Calculated properties

crystal & space group & case & theory & remark & result & observed \\
\hline
TaVSe5 & I4mm, No. 107 & at a pressure of 4.5 GPa & DFT-PBE & - & average volume per atom 33.3 Å³/atom & - \\
RbAuTe2 & P63/mmc, No. 194 & - & DFT-PBEsol & - & heat of formation -0.25 eV/atom & - \\
ordered In0.5Ga0.5Sb & P3m1, No. 156 & - & PET-MAD-S 1.6 (machine-learned potential) & - & modulus of rigidity (Hill average) 24.62 GPa; polycrystalline Young's modulus (Hill) 62.35 GPa; elastic constant C11 79.66 GPa; elastic constant C12 29.91 GPa; elastic constant C13 21.43 GPa; elastic constant C33 95.42 GPa & - \\
ordered Sn1.5Si0.5C & P3m1, No. 156 & (0001)-plane biaxial strain: -2.4% & r2SCAN+rVV10 & - & D(E) averaged from about 0.2 eV below to about 0.2 eV above E_F 0.240 states/eV per atom; elastic strain energy 18.07 meV per atom; ⟨σ_∥⟩ (tension positive) -6.789 GPa & - \\
ordered Zr0.5Ti0.5O2 & P-4m2, No. 115 & - & DFT (r2SCAN) & doubtful: it includes the strain energy of another functional's geometry & heat of formation -3.44 eV/atom & ZrTiO4 (alloy, Pbcn): formation enthalpy = -2024 kJ/mol (298.15 K, oxide-melt solution calorimetry) \\
KAgTe & P4/nmm, No. 129 & +1% uniaxial deformation along [100] & HSE03 & - & calculated E_g 1.43 eV & - \\
ordered CdSe0.2Te0.8 & Imm2, No. 44 & - & DFT (LDA) & - & heat of formation -0.33 eV/atom & - \\
TlInN2 & Cm, No. 8 & +3% [001]/[010] shear strain & DFT (LDA) & - & elastic strain energy 2.053 meV per atom; shear component of the stress tensor 1.362 GPa & - \\
RuCoNiSi6 & P3m1, No. 156 & (0001)-plane biaxial strain: -1.5% & DFT-PBE & - & cell length a 3.781 Å; unit-cell parameter c 9.878 Å; ρ_calc 5.258 g/cm³; mean NN distance 2.324 Å; minimum first-shell distance around Ru 2.403 Å; maximum first-shell bond length around ruthenium 2.555 Å & - \\
ZrSeTe & R3m, No. 160 & at the lattice parameters of MoSeTe & PBE+D3(BJ) & - & D(E) averaged from about 0.2 eV below to about 0.2 eV above E_F 0.847 states/eV per atom; mean carrier speed at the Fermi energy 3.236 10⁵ m/s & - \\
LaAgPbSb & P4/nmm, No. 129 & (110)-plane biaxial strain: +1.5% & DFT-PBE & - & average volume per atom 28.1 Å³/atom & - \\
Nb4RuAlC2 & P-3m1, No. 164 & +2.25% [0001]/[11-20] shear strain & DFT-PBEsol & - & D(E) averaged from about 0.4 eV below to about 0.4 eV above E_F 0.499 states/eV per atom & - \\